Task: estimate the DFT-HSE06 result for HfZr4Cu (P4/mmm) (lattice parameters set to HfZr4Ag values) (remark: without LO-TO splitting).
Answer: highest Γ-point phonon frequency 170 1/cm

Q: What does PET-OMAD-S (machine-learned potential) give for Cu2IrMg (P4/mmm) (remark: without LO-TO splitting)?
A: The highest Γ-point phonon frequency is 336 1/cm.

Q: What does SevenNet-0 (machine-learned potential) give for ZrTiZn2Cu2In2 (P-4m2) (remark: doubtful: it relaxed to a cell whose proportions differ from the given one's by over 8%; without LO-TO splitting)?
A: The highest Γ-point phonon frequency is 214 1/cm.

Task: estimate the DFT-PBEsol result for Ge5S3Se2 (Immm) (remark: without LO-TO splitting).
Answer: highest Γ-point phonon frequency 232 1/cm

Q: What does DFT-r2SCAN give for BaAg2TiF8 (P2/m) ((100)-plane biaxial strain: -1.5%) (remark: without LO-TO splitting)?
A: The highest Γ-point phonon frequency is 592 1/cm.

Task: estimate the DFT-PBEsol result for TaCr2Mn (F-43m) ((111)-plane biaxial strain: -1.2%) (remark: without LO-TO splitting).
Answer: highest Γ-point phonon frequency 288 1/cm

Task: estimate the GFN1-xTB (tight binding) result for rocksalt indium nitride (Fm-3m) ((110)-plane biaxial strain: -1.6%) (remark: without LO-TO splitting).
Answer: highest Γ-point phonon frequency 291 1/cm
Experiment gives InN (F-43m) a highest zone-centre phonon of 457 cm⁻¹ (film, Raman scattering).

Q: What does DFT-PBEsol give for NiZnGaAl (F-43m) (remark: without LO-TO splitting)?
A: The highest Γ-point phonon frequency is 253 1/cm.

Task: estimate the DFT-r2SCAN result for Tl4H3F (I4/mmm) (on the lattice of K4H3F) (remark: without LO-TO splitting).
Answer: highest Γ-point phonon frequency 424 1/cm

Task: estimate the DFT-HSE06 result for PdAl2 (P-62m) (remark: without LO-TO splitting).
Answer: highest Γ-point phonon frequency 369 1/cm

Q: What does EAM (force field) give for Au6MgAl (Fm-3m) (remark: without LO-TO splitting)?
A: The highest Γ-point phonon frequency is 323 1/cm.

Q: What does optB88-vdW give for hcp iridium (P63/mmc) ((11-20)-plane biaxial strain: +3.6%) (remark: without LO-TO splitting)?
A: The highest Γ-point phonon frequency is 153 1/cm.